Q: What does an optimally tuned hybrid with spin-orbit coupling give for Sr3TaAs3O (space group Pnma, #62)?
A: The computed band gap is 2.17 eV.

Task: estimate the DFT-r2SCAN result for tetragonal SiS2.
Answer: computed band gap 3.53 eV

As measured, SrTe (Fm-3m) has a smallest direct gap of 3.6 eV (optical spectroscopy).
Q: What does DFT-HSE06 give for rock salt SrTe?
A: The computed band gap is 2.49 eV.

Task: estimate the DFT-HSE06 result for SrMnPF (space group P4/nmm, #129).
Answer: computed band gap 1.91 eV

Q: What does DFT-r2SCAN give for Ca3Zn2Ge3 (space group Cmcm, #63)?
A: The computed band gap is 0.00 eV.

Q: What does DFT-HSE06 give for Dy3BiO4Cl4 (space group P4mm) (remark: 4f levels left out)?
A: The computed band gap is 5.15 eV.

Task: estimate the r2SCAN+D4 result for Hf2NbTe2 (space group I4/mmm).
Answer: computed band gap 0.00 eV

Task: estimate the DFT-r2SCAN result for Li2AgGa (space group F-43m, #216).
Answer: computed band gap 0.00 eV